Simulation summary

NaPCO (R3m, No. 160) by r2SCAN (remark: doubtful) => volume 20.2 Å³ per atom
TiNbC2 (P4/nmm), 2 + 2 superlattice by PBE => volume 10.8 Å³ per atom
cubic AlAs, biaxially strained by -0.75% in the (001) plane by PBE+D3(BJ) => volume 22.6 Å³ per atom; vs experimental value: unstrained AlAs (F-43m): volume 22.67 Å³/atom (diffraction)
Al₂BP₃ (I4̄m2, No. 119) by PET-OMat-S (machine-learned potential) => volume 17.6 Å³ per atom
CdAs₂O₆ (P3̄1m, No. 162) by PET-OMAD-S (machine-learned potential) => volume 11.3 Å³ per atom; vs experimental value: volume 10.91 Å³/atom (293 K, diffraction)
w-BN by r2SCAN => volume 5.9 Å³ per atom; vs experimental value: BN (F-43m): volume 5.91 Å³/atom (diffraction)
CoPtO₂ delafossite by PBEsol => volume 10.1 Å³ per atom
rock-salt NaH by PBEsol => volume 13.7 Å³ per atom; vs experimental value: volume 14.53 Å³/atom (diffraction)
Rh₃Hf (Pm3̄m, No. 221) by SCAN => volume 14.7 Å³ per atom; vs experimental value: volume 14.96 Å³/atom (diffraction)
Ag (Im3̄m, No. 229) by r2SCAN => volume 17.4 Å³ per atom; vs experimental value: Ag (Fm-3m): volume 17.06 Å³/atom (diffraction)
Hf2ZrC2N (P-3m1) by PBEsol => volume 12.1 Å³ per atom
ordered Si₀.₅Ge₀.₂₅Sn₀.₂₅ (Fmm2, No. 42), -1.5% [010] uniaxial strain by GFN1-xTB (tight binding) => volume 25.8 Å³ per atom
ordered Ge₀.₅Si₀.₅C (P4̄m2, No. 115) by PET-MAD-S 1.6+D3(BJ) (machine-learned potential) => volume 11.0 Å³ per atom
Cs2NaYCl6 (Fm-3m) by LDA => volume 28.2 Å³ per atom; vs experimental value: volume 30.97 Å³/atom (diffraction)
8H-SiC (P6₃mc, No. 186), input structure: variant 2 in space group P63mc by PBEsol => volume 10.4 Å³ per atom; vs experimental value: volume 10.34 Å³/atom (8-layer polytype, diffraction)
4H-Au by PBEsol => volume 17.0 Å³ per atom; vs experimental value: Au (Fm-3m): volume 16.96 Å³/atom (diffraction)
chalcopyrite GaAgSe₂ by LDA => volume 23.6 Å³ per atom; vs experimental value: volume 24.26 Å³/atom (diffraction)
calcite-type InBO3 (R-3c) by PET-OMAD-S (machine-learned potential) => volume 10.5 Å³ per atom; vs experimental value: volume 10.36 Å³/atom (296 K, diffraction)
cubic GaAs by r2SCAN => volume 22.7 Å³ per atom; vs experimental value: volume 22.59 Å³/atom (diffraction)
antifluorite Li2S (Fm-3m) by revPBE => volume 16.2 Å³ per atom; vs experimental value: volume 15.62 Å³/atom (diffraction)
ZnBeS₂ (P4̄m2, No. 115) by PBEsol => volume 16.6 Å³ per atom
antifluorite Li₂Se by PBEsol => volume 17.5 Å³ per atom; vs experimental value: volume 18.05 Å³/atom (diffraction)
Al (Fm-3m), at 12 GPa by PBEsol => volume 14.5 Å³ per atom; vs experimental value: Al (Fm-3m) at ambient pressure: volume 16.60 Å³/atom (diffraction)
Ta3Sn (Pm-3n) by PET-MAD-S 1.6 (machine-learned potential) => volume 18.4 Å³ per atom; vs experimental value: volume 18.36 Å³/atom (diffraction)
marcasite-type CuSe₂ by PBEsol => volume 18.9 Å³ per atom; vs experimental value: volume 20.40 Å³/atom (diffraction)
rock-salt NaCl (Fm3̄m, No. 225) by PBEsol => volume 21.9 Å³ per atom; vs experimental value: volume 22.43 Å³/atom (298 K, diffraction)
KRbTe (F4̄3m, No. 216) by PBE => volume 49.8 Å³ per atom
2H-ZnS, biaxially strained by -1% in the (0001) plane by CHGNet 0.3.0 (machine-learned potential) => volume 20.1 Å³ per atom; vs experimental value: unstrained ZnS (P63mc): volume 19.81 Å³/atom (diffraction)
rutile SnO₂ by PBE => volume 12.6 Å³ per atom; vs experimental value: volume 11.91 Å³/atom (diffraction)
infinite-layer CuCaO₂, biaxially strained by -1% in the (100) plane by PBEsol => volume 11.3 Å³ per atom
fluorite-type Ga₂Pt by PBEsol => volume 17.3 Å³ per atom; vs experimental value: volume 17.21 Å³/atom (diffraction)
δ-TiCu (P4/mmm) by r2SCAN => volume 14.0 Å³ per atom; vs experimental value: volume 14.08 Å³/atom (diffraction)